Computed values

fcc iridium, biaxially strained by +0.75% in the (111) plane by GGA-PBE → volume 15 Å³ per atom; vs experiment: unstrained Ir (Fm-3m): volume 14.15 Å³/atom (diffraction)